r2SCAN+rVV10 run on K2NaInAs2 (Ibam) finished: formation energy = -0.65 eV atom⁻¹
optB86b-vdW run on β-strontium cyanamide finished: volume per atom = 17.0 A^3/atom [measured: volume 17.12 Å³/atom (293 K, diffraction)]
r²SCAN run on La2O2Te (I4/mmm) finished: smallest principal value of the conduction-band effective mass tensor = 1.57 m0, m*e along the heaviest axis = 2.97 m0, electron density-of-states effective mass = 4.33 m0, energy separation to the next conduction band at the CBM = 0.12 eV, minimum energy separation to the next conduction band for states near the CBM = 0.12 eV, smallest principal effective mass of holes = 0.42 m0
r2SCAN+rVV10 run on Cs4Te (Pm-3m) finished: volume per atom = 85.9 A^3/atom
rev-vdW-DF2 run on tetragonal SrCdTlH (P4/nmm) finished: formation energy = -0.34 eV atom⁻¹
r2SCAN+rVV10 run on half-Heusler MgCuSb finished: volume per atom = 19.5 A^3/atom [measured: volume 19.55 Å³/atom (diffraction)]
r²SCAN run on PtSi2P2 (P21) finished: volume per atom = 16.8 A^3/atom
r²SCAN run on tetragonal TaAl2Si (I4/mmm) finished: magnetic moment = 0.00 μB/atom
r2SCAN+rVV10 run on triclinic SrS4O13 (P1), NM calculation finished: volume per atom = 14.6 A^3/atom
r2SCAN, for the best-conducting or the mean polarisation run on orthorhombic KRu2Ge2 (Fddd) (remark: above a zero of ε1 at 1.00 eV that is too damped to count) finished: lowest plasmon energy (best-conducting or mean polarization) = 14.49 eV
r²SCAN run on rhombohedral Ra2AcTaO6 (R-3) finished: magnetic moment = 0.00 μB/atom
PBEsol run on tetragonal Sc2Os (I4/mmm) finished: maximum-to-minimum directional resistivity ratio = 3.67, electron-phonon resistivity at room temperature along the direction of highest conductivity = 8.53 micro-ohm cm, line resistivity at 8 nm linewidth and 300 K (square cross-section) = 20.5 micro-ohm cm
r²SCAN run on Hf2O (Pnnm) finished: formation energy = -1.92 eV atom⁻¹
r2SCAN+rVV10 run on InGaS2 (C2/c) finished: volume per atom = 23.7 A^3/atom
a learned potential, quasi-harmonic to first order, on a structure that the potential relaxed and DFT didn't run on cubic La3Ce2Ru3Al2 (I2_13) finished: orientationally averaged coefficient of linear thermal expansion α at room temperature from a machine-learned interatomic potential = 7.2 ppm/K, linear thermal expansivity α averaged over 300–1000 K with a machine-learned force field = 7.5 ppm/K, MLIP-predicted mode-averaged Gruneisen parameter at room temperature = 0.92, thermal pressure coefficient αK_T at room temperature (MLIP) = 1.54 MPa/K, αa(300 K) from a machine-learned interatomic potential = 7.2 ppm/K, linear thermal expansivity parallel to b at room temperature (machine-learned force field) = 7.2 ppm/K
HSE06+D3 run on hexagonal CsAgSe (P6_3/mmc) finished: volume per atom = 30.5 A^3/atom
r2SCAN+rVV10 run on trigonal Cs3Sn2Br9 (P-3m1) finished: computed energy band gap = 0.80 eV
r²SCAN run on trigonal YTh2O (P-3m1) finished: density ρ = 8.91 g/cc, decomposition energy (negative if stable) = 136 meV/atom, cohesive energy per atom = 6.19 eV atom⁻¹, electronic DOS g(EF) = 0.70 per eV per atom
r²SCAN run on Ag2ScInF12 (P-1) finished: volume per atom = 14.6 A^3/atom
HSE06 run on tetragonal KGa3 (I-4m2) finished: computed minimum direct band gap = 0.67 eV
r²SCAN run on LiInO2 (I41/amd) finished: electron band mass = 0.31 m0
r2SCAN+rVV10 run on rhombohedral K2Ba2Pt (R3m) finished: density ρ = 3.32 g/cc, decomposition energy (negative if stable) = 62 meV/atom, cohesive energy per atom = 2.82 eV atom⁻¹, electronic DOS g(EF) = 0.73 per eV per atom
r2SCAN+rVV10 run on rhombohedral lead iodide (R3m) finished: magnetic moment = 0.00 μB/atom
r²SCAN run on rhombohedral copper chromium diselenide (R3m) finished: electron band mass = 2.46 m0